DFT results

formula; space group; system; method; remark; result; experiment
SbTe5; P2/m; -; MS0; -; DOS within ~0.4 eV of EF 0.425 states/eV per atom; -
ZrTi4Pt; Cmmm; -; MS-B86bl; -; DOS within ~0.4 eV of EF 1.208 states/eV per atom; -
Hf2Ta3; #12; (001)-oriented surface, 8.7 Å film; PBEsol; -; E_surf 2.3 J/m²; -
MgV2O4; #141; Hf substitutional on vanadium (Hf_V), 1 in 8; HSE06; doubtful: it includes the strain energy of another functional's geometry; energy of substitution -1.3 eV; -
VCo3; #221; (111)-oriented surface, 8.0 Å film; r2SCAN; doubtful; work function Φ 5.0 eV; -
Y2C electride; -; (10-11)-oriented surface, 9.1 Å film; WC; -; work function Φ 1.7 eV; Y2C (R-3m): work function 2.9 eV (polycrystal, photoelectron spectroscopy)
Ta2Mo3; #166; neutral vacancy on the Mo sublattice (VMo) (next to 4 Mo and 4 Ta), 35-atom cell; r2SCAN; -; DOS within ~0.4 eV of EF 0.591 states/eV per atom; -
CaPtSiGe2; #107; Sc substitutional on Ca (ScCa), 1 in 5; r2SCAN+SOC; -; DOS within ~0.4 eV of EF 0.287 states/eV per atom; -